{"formula": "orthorhombic PtSi", "xc": "DFT (LDA)", "remark": "doubtful: it includes the strain energy of another functional's geometry", "formation energy per atom [eV/atom]": -0.71, "measured": "formation enthalpy = -120 kJ/mol, or -0.62 eV/atom (298.15 K)"}
{"formula": "SrLaPd4As4", "sg": "C2/m", "xc": "DFT (PBEsol)", "formation energy per atom [eV/atom]": -0.87}
{"formula": "cubic Na3SbSe4", "sg": "I-43m", "xc": "MACE-MPA-0 (machine-learned potential)", "formation energy per atom [eV/atom]": -0.75}
{"formula": "TiTaRu2", "sg": "P4/mmm", "xc": "PET-MAD-S 1.6 (machine-learned potential)", "formation energy per atom [eV/atom]": -0.62}
{"formula": "TiGeO4", "sg": "Cmmm", "xc": "DFT (PBE)", "remark": "doubtful: it includes the strain energy of another functional's geometry", "formation energy per atom [eV/atom]": -2.29}
{"formula": "MgPbCSe", "sg": "R3m", "xc": "vdW-DF-C09", "remark": "doubtful: it includes the strain energy of another functional's geometry", "formation energy per atom [eV/atom]": 0.58}
{"formula": "Ni2GaSb", "sg": "Pmn21", "xc": "PET-OMat-S (machine-learned potential)", "formation energy per atom [eV/atom]": -0.24}
{"formula": "Ga4PAs2Sb", "sg": "Pm", "xc": "MACE-MPA-0 (machine-learned potential)", "formation energy per atom [eV/atom]": -0.29}
{"formula": "K3NaTe2O6", "sg": "P-3", "xc": "DFT (PBEsol)", "formation energy per atom [eV/atom]": -1.54}
{"formula": "Mg3TeO6", "sg": "R-3", "xc": "MACE-MPA-0 (machine-learned potential)", "formation energy per atom [eV/atom]": -2.30}
{"formula": "CsRbCd2F6", "sg": "Fm-3m", "xc": "PET-MAD-S 1.6 (machine-learned potential)", "formation energy per atom [eV/atom]": -2.74}
{"formula": "SnPtSSe3", "sg": "C2/m", "xc": "rev-vdW-DF2", "formation energy per atom [eV/atom]": -0.39}
{"formula": "Al2InGa3N6", "sg": "C2/m", "xc": "r2SCAN+D3(BJ)", "formation energy per atom [eV/atom]": -0.54}
{"formula": "Cd4Zn2Te5S", "sg": "P1", "xc": "DFT (PBEsol)", "formation energy per atom [eV/atom]": -0.42}
{"formula": "RbAuC2N2", "sg": "R-3", "xc": "PET-OMat-S (machine-learned potential)", "formation energy per atom [eV/atom]": -0.19}
{"formula": "Al2In2PAs2Sb", "sg": "Cmmm", "xc": "DFT (LDA)", "remark": "doubtful: it includes the strain energy of another functional's geometry", "formation energy per atom [eV/atom]": -0.06}
{"formula": "HfZrGeSiO8", "sg": "I-4", "xc": "SevenNet-l3i5 (machine-learned potential)", "formation energy per atom [eV/atom]": -2.80}
{"formula": "Ta4C3P", "sg": "Pm-3m", "xc": "PET-OMat-S (machine-learned potential)", "formation energy per atom [eV/atom]": -0.30}
{"formula": "TiTa3O8", "sg": "P2/m", "xc": "PW91", "remark": "doubtful: it includes the strain energy of another functional's geometry", "formation energy per atom [eV/atom]": -2.75}
{"formula": "Ta2NbC3", "sg": "Immm", "xc": "DFT (PBEsol)", "formation energy per atom [eV/atom]": -0.67}
{"formula": "BiSc3Se2Te4", "sg": "Pm", "xc": "DFT (PBE)", "formation energy per atom [eV/atom]": -1.05}
{"formula": "HfZr2TiNbN5", "sg": "Imm2", "xc": "MACE-MPA-0 (machine-learned potential)", "formation energy per atom [eV/atom]": -1.60}
{"formula": "TiGa3", "sg": "Pm-3m", "xc": "DFT (r2SCAN)", "formation energy per atom [eV/atom]": -0.33}
{"formula": "Sn3PtSe8", "sg": "P-3m1", "xc": "rev-vdW-DF2", "formation energy per atom [eV/atom]": -0.35}
{"formula": "PbCdSnTeSe2", "sg": "Cm", "xc": "DFT (r2SCAN)", "remark": "doubtful: it includes the strain energy of another functional's geometry", "formation energy per atom [eV/atom]": -0.48}
{"formula": "corundum-type In2O3", "xc": "PBE+D3(BJ)", "remark": "doubtful: it includes the strain energy of another functional's geometry", "formation energy per atom [eV/atom]": -1.64, "measured": "formation enthalpy = -925.92 kJ/mol (α, 298 K)"}
{"formula": "CdSnI3Br", "sg": "Cm", "case": "sheet, 1 layer", "xc": "PET-OMat-S (machine-learned potential)", "remark": "doubtful: it includes the strain energy of another functional's geometry", "formation energy per atom [eV/atom]": -0.75}
{"formula": "WSSe", "sg": "P3m1", "xc": "r2SCAN+D3(BJ)", "formation energy per atom [eV/atom]": -0.79}
{"formula": "BaSrHf6O12", "sg": "R3m", "xc": "MACE-MPA-0 (machine-learned potential)", "formation energy per atom [eV/atom]": -2.98}
{"formula": "La4Ag8MgIn3", "sg": "Pm-3m", "xc": "DFT (PBE)", "formation energy per atom [eV/atom]": -0.35}
{"formula": "GeSnO4", "sg": "C2", "xc": "LAK", "remark": "doubtful: it includes the strain energy of another functional's geometry", "formation energy per atom [eV/atom]": -1.66}
{"formula": "TaTi2Ge2Si4", "sg": "P2", "xc": "DFT (PBE)", "formation energy per atom [eV/atom]": -0.46}